First-principles data

According to LDA, MgAg (R3̄m, #166) has a lattice constant a of 2.982 Å, a lattice constant c of 13.54 Å, a density of 6.315 g/cm³, a mean distance to the nearest neighbour of 2.839 Å, a shortest distance from Ag to its first shell of neighbours of 2.839 Å and a longest distance from Ag to its first shell of neighbours of 2.982 Å. Measurements on MgAg (beta', Pm-3m) find a density of 6.089 g/cm³ (single crystal, 150 K).
According to GGA-PBE, rhombohedral BaTiO₃ (ε_[0001] = -2%, uniaxial) has a lattice constant a of 5.760 Å, a lattice constant c of 6.955 Å, a density of 5.814 g/cm³, a mean distance to the nearest neighbour of 2.062 Å, a shortest distance from O to its first shell of neighbours of 1.881 Å and a longest distance from O to its first shell of neighbours of 1.881 Å. When unstrained BaTiO3 (P4mm) is measured, the density is 5.9 g/cm³ (single crystal, given as specific gravity). When unstrained BaTiO3 (R3m) is measured, a = 5.657, c = 6.957 Å (diffraction).
According to r²SCAN, Pb₃Cd₃S₂Se₄ (P4mm, #99) ((110) plane strained biaxially by -1.6%) has a lattice constant a of 4.184 Å, a lattice constant c of 17.11 Å, a density of 7.423 g/cm³, a mean distance to the nearest neighbour of 2.750 Å, a shortest distance from Pb to its first shell of neighbours of 2.800 Å and a strain normal to the (110) plane of 0.645 %.
According to GGA-PBEsol, CuCrTiTe₄ (Ima2, #46) has a lattice constant a of 8.047 Å, a lattice constant b of 11.11 Å, a lattice constant c of 7.648 Å, a density of 6.547 g/cm³ and a mean distance to the nearest neighbour of 2.554 Å.
At the GGA-PBEsol level, TiPt₇Si₅Ge₃ (Pm, #6) shows a lattice constant a of 6.048 Å, a lattice constant b of 3.637 Å, a lattice constant c of 11.22 Å, a density of 11.91 g/cm³, a mean distance to the nearest neighbour of 2.457 Å and a β of the conventional cell of 90.00 °.
According to LDA, Zn3S2Te (P3m1) (+2% biaxial strain in the (0001) plane) has a lattice constant a of 3.997 Å, a lattice constant c of 9.503 Å, a density of 4.899 g/cm³, a mean distance to the nearest neighbour of 2.352 Å, a shortest distance from Te to its first shell of neighbours of 2.530 Å and a longest distance from Te to its first shell of neighbours of 2.594 Å.
According to PBE+D3(BJ), VSnS₄ (P3m1, #156) (FM spin arrangement) has a lattice constant a of 3.472 Å, a lattice constant c of 11.40 Å, a density of 4.156 g/cm³ and a mean distance to the nearest neighbour of 2.469 Å.
At the GGA-PBEsol level, In3GaAl2Sb6 (Cm) (-2.4% uniaxial strain along [100]) shows a lattice constant a of 14.51 Å, a lattice constant b of 4.501 Å, a lattice constant c of 12.71 Å, a density of 5.282 g/cm³, a mean distance to the nearest neighbour of 2.685 Å and a shortest distance from In to its first shell of neighbours of 2.771 Å.